Computed values

Formula, Symmetry, Case, Theory, Remark, Volume [Å³ per atom], lab value
MoHfGe, "Pnma, No. 62", +1% [010] uniaxial strain, r2SCAN+D3(BJ), -, 16.9, -
ordered Ga0.25Sc0.25In0.5N, "Cmmm, No. 65", -, WC, -, 11.7, -
BiZrLa, "P4/nmm, No. 129", -, DFT-PBEsol, -, 28.4, -
MoLuO4Br, "P-1, No. 2", +0.8% [001] uniaxial strain, DFT-r2SCAN, -, 17.3, -
mercury(II) telluride, "F-43m, No. 216", -, SOGGA11, -, 38.8, volume 34.01 Å³/atom (diffraction)
MgCd5S5Se, "P3m1, No. 156", -, PET-MAD-S 1.6 (machine-learned potential), -, 25.5, -
Be3HgS2Te2, "P3m1, No. 156", -, DFT-HSE06, -, 23.9, -
NaIO3, R3m, -, DFT-r2SCAN, -, 17.8, NaIO3 (Pna21): volume 14.94 Å³/atom (diffraction)
CoMn2CrTa2, "C2/m, No. 12", -, DFT-HSE06, -, 12.8, -
Mo5Ti3, "P-4m2, No. 115", -, r2SCAN+SOC, -, 15.7, -
La6MnZnN2, I4/mmm, -, HSE03, doubtful, 25.5, -
CdPt5P, P4/mmm, -, DFT (LDA), -, 15.2, -
SnGe5P6, "Cm, No. 8", at 6 GPa, rVV10, -, 21.0, -
InAlGaBP4, "Pm, No. 6", -, PET-OMAD-S (machine-learned potential), -, 19.0, -
ZnTi2La, "P4/mmm, No. 123", -, DFT-PBEsol, -, 19.3, -
SnPb3O6, "R-3, No. 148", at 6 GPa, PET-OMat-S (machine-learned potential), -, 14.3, -
SnCdAsSb, "R3m, No. 160", -, BLYP, -, 34.9, -
Sc4S3O4, "Amm2, No. 38", -, MACE-MPA-0+D3(BJ) (machine-learned potential), -, 14.0, -
Hg6CdSe5Te2, "R3m, No. 160", -, DFT-HSE06, -, 31.1, -
TaRhBa2O6, "Fm-3m, No. 225", -, Hartree-Fock, -, 13.6, -
niobium hemicarbide, "P-3m1, No. 164", -, DFT-HSE06, -, 13.9, -
Zn3Ca2O5, "R-3m, No. 166", -, DFT-PBEsol, -, 11.1, -
SnAg2MgSe4, "P-42m, No. 111", -3% [001] uniaxial strain, DFT-r2SCAN, -, 27.2, -
Zn2PdBa, "R-3m, No. 166", (0001) in-plane biaxial strain of +2.4%, optB88-vdW, -, 25.0, -
AgLuSSe, "R-3m, No. 166", (11-20) in-plane biaxial strain of -1.5%, DFT-r2SCAN, -, 22.3, -
Mg3Zn3SeTe5, P3m1, -, PET-MAD-S 1.6 (machine-learned potential), -, 30.0, -
TiVGe2Si2, F222, -, DFT-HSE06, -, 14.0, -
Mg2NiN2, Fmmm, -, DFT-PBEsol, doubtful: it relaxed to a cell whose proportions differ from the given one's by over 8%, 11.1, -
MnNaSb, "P4/nmm, No. 129", -0.5% [100] uniaxial strain, DFT-r2SCAN, -, 26.3, -
Ga5In3As8, P3m1, -, DFT-r2SCAN, -, 24.9, -
TaFe2Ga, Fm-3m, -, MS2, -, 12.4, -
W2NbCN2, "Cm, No. 8", -, DFT-PBEsol, -, 10.3, -